* In2Hf2O7 (C2/m), same cell size and shape as In2Ge2O7: HSE06@PBE calculated band gap 3.8 eV
* thallium tetrachlorozincate (Tl2ZnCl4) (P21), same cell size and shape as Tl2ZnBr4: HSE06@PBE calculated band gap 4.9 eV
* Hf5TaCN5 (P3m1), external pressure of 8 GPa: GGA-PBEsol calculated band gap 0.0 eV
* In2ClI (Amm2): GW (G0W0 from PBEsol) calculated band gap 1.7 eV
* rock-salt SrSe (Fm-3m): GW (G0W0 from PBE) calculated band gap 3.6 eV; vs lab value: band gap 3.81 eV (NaCl structure, 2 K, indirect, X-Gamma)
* ordered Ga0.6Al0.4P0.4As0.6 (R3m): LDA calculated band gap 1.0 eV
* TlGaSSe (P3m1): r2SCAN+rVV10 calculated band gap 0.3 eV
* PbGeO2 (P4/nmm): HSE06@PBE calculated band gap 2.0 eV
* NaSbSeTe (P3m1): mBJ calculated band gap 0.6 eV
* FeSi-type osmium monosilicide (P213), -2% equibiaxial strain in (111): GW (G0W0 from PBE) calculated band gap 0.7 eV; vs lab value: unstrained OsSi (cubic FeSi type, P213): band gap 0.34 eV (300 K)
* rutile germanium oxide (P42/mnm): LDA calculated band gap 1.7 eV; vs lab value: band gap 4.6 eV (rutile, single crystal, spectroscopic ellipsometry)
* InAl5N6 (P3m1), external pressure of 5 GPa: LDA calculated band gap 1.5 eV
* ordered ScGa0.5Al0.5O3 (Cm): GGA-PBE calculated band gap 3.5 eV
* InGaSe3, isolated sheet, uniaxial strain of -2% in the sheet plane, transverse to the shortest primitive vector: LDA calculated band gap 0.3 eV
* Zr3Se2S4 (P-1), +1% equibiaxial strain in (001): GW (G0W0 from PBE) calculated band gap 1.5 eV
* TiSn2S6 (P-3m1), external pressure of 3 GPa: rev-vdW-DF2 calculated band gap 0.2 eV
* YInGa6N8 (C2/m): GGA-PBE calculated band gap 0.0 eV
* rock salt zirconium monophosphide: WC calculated band gap 0.0 eV
* ordered Sn0.5Si0.5C (R3m), same cell size and shape as PbSiC2: GGA-PBEsol calculated band gap 0.9 eV
* PtPdAuCd (P2/m), +1.5% equibiaxial strain in (001): GGA-PBEsol calculated band gap 0.0 eV
* LiCa4GaAs4 (Cm), +2.4% uniaxial strain along [001]: revPBE calculated band gap 0.3 eV
* ordered W0.5Mo0.5Te2 (P-6m2), external pressure of 3 GPa: rev-vdW-DF2 calculated band gap 0.6 eV
* ordered Al0.75Ga0.25P (Cm), ε_[010] = +2.4%, uniaxial: GGA-PBEsol calculated band gap 1.3 eV
* griceite (lithium fluoride): r²SCAN calculated band gap 10.1 eV; vs lab value: band gap 13.7 eV (rock salt, mostly low-temperature values)
* SnZnO2 (P4mm), external pressure of 6 GPa: HSEsol calculated band gap 1.2 eV
* antiperovskite Fe3PdN, +2.4% equibiaxial strain in (001): LAK calculated band gap 0.0 eV
* YInAlN3 (P3m1): HSEsol calculated band gap 2.6 eV
* PbMgSeTe (P3m1): GGA-PBEsol calculated band gap 0.9 eV
* rock salt yttrium mononitride: GGA-PBE calculated band gap 0.2 eV; vs lab value: band gap 1.5 eV
* InGa2N3 (Cm): PW91 calculated band gap 0.5 eV
* PbCdGeS4 (I-4), +2.4% (001) biaxial strain, out-of-plane dimension fixed: GGA-PBE calculated band gap 2.1 eV
* Zn5HgSe2Te4 (P3m1): PBE+D4 calculated band gap 0.0 eV